Simulation summary

Crystal  Space group  System  Method  Volume [Å³ per atom]  measured
ordered Sc₀.₅In₀.₅N  R3̄m  external pressure of 4 GPa  rev-vdW-DF2  11.8  -
FeCO₃  R3̄c  external pressure of 5 GPa  DFT-LDA  8.7  FeCO3 (R-3c) at ambient pressure: volume 9.76 Å³/atom (diffraction)